FeCo4AgGa2 (P4/mmm) / SCAN+rVV10 / net spin moment 0.94 Bohr magnetons per atom
HfVSe3Te (Pm) / r²SCAN+rVV10 / net spin moment 0.22 Bohr magnetons per atom
TiVPtS6 (Cm) / HSE06+D3(BJ) / net spin moment 0.11 Bohr magnetons per atom
LaFe2AlO6 (P4/mmm) / optPBE-vdW / net spin moment 0.53 Bohr magnetons per atom
C10H14FeN4O12 (P-1), at 2 GPa / HSE / net spin moment 0.10 Bohr magnetons per atom
HfFeIr2 (P4/mmm) / HSE (remark: doubtful: the cell isn't fully relaxed) / net spin moment 0.95 Bohr magnetons per atom
V2CrRh5 (Cm) / GGA-PBEsol / net spin moment 0.00 Bohr magnetons per atom
high-temperature tetragonal La2NiO4, (001) in-plane biaxial strain of -1% / GGA-PBEsol / net spin moment 0.05 Bohr magnetons per atom
TiTe3 (P4/mmm), on the lattice of SnTe3 / r²SCAN (remark: doubtful) / net spin moment 0.46 Bohr magnetons per atom
Co5Ni (Cmmm), ε_[100] = +0.8%, uniaxial / GGA-PBEsol / net spin moment 1.45 Bohr magnetons per atom
NiPt (P2/m), ε_[001] = +2%, uniaxial / vdW-DF2 / net spin moment 0.45 Bohr magnetons per atom [measured: unstrained Ni0.5Pt0.5 (alloy, Fm-3m): saturation moment per atom = 0.22 μB (average moment per atom)]
LuNi5 (P6/mmm), ε_[0001] = +1%, uniaxial / HSE (remark: doubtful: the run may have ended in a false, metastable or unconverged electronic or spin state) / net spin moment 0.37 Bohr magnetons per atom
KOsOCl4 (C2/m), -0.8% uniaxial strain along [010] / r²SCAN+D3(BJ) (remark: doubtful: the k-mesh, or the interpolation on it, may be too coarse) / net spin moment 0.14 Bohr magnetons per atom
HfRhCoGa (F-43m) / r²SCAN / net spin moment 0.25 Bohr magnetons per atom
Ag2NiPbO4 (P2/m), at the lattice parameters of Na2NiPbO4 / HSE / net spin moment 0.25 Bohr magnetons per atom
BaBe2NiB2O6F2 (P-3) / HSE / net spin moment 0.14 Bohr magnetons per atom
MnTiVO4 (Cm), (010) in-plane biaxial strain of -0.8% / GGA-PBEsol / net spin moment 0.38 Bohr magnetons per atom
Mn2Fe3Pt2Pd (Pmm2) / HSE (remark: not the ground state) / net spin moment 2.45 Bohr magnetons per atom
Cu2NiSnO4 (P2/m), UUDD spin arrangement / AM05+U / net spin moment 0.00 Bohr magnetons per atom
Co5Al4 (I4/mmm) / MS-B86bl / net spin moment 0.78 Bohr magnetons per atom
W3VS8 (P-6m2) / HSE03 / net spin moment 0.08 Bohr magnetons per atom
Ti3Cu4 (I4/mmm), ε_[110] = +0.75%, uniaxial / GGA-PBEsol / net spin moment 0.05 Bohr magnetons per atom
ordered Hf3Zr0.5Ti0.5P (P4/mmm) / GGA-PBEsol / net spin moment 0.06 Bohr magnetons per atom
Mn2FeSi (P4/mmm) / PBEsol+SOC / net spin moment 1.39 Bohr magnetons per atom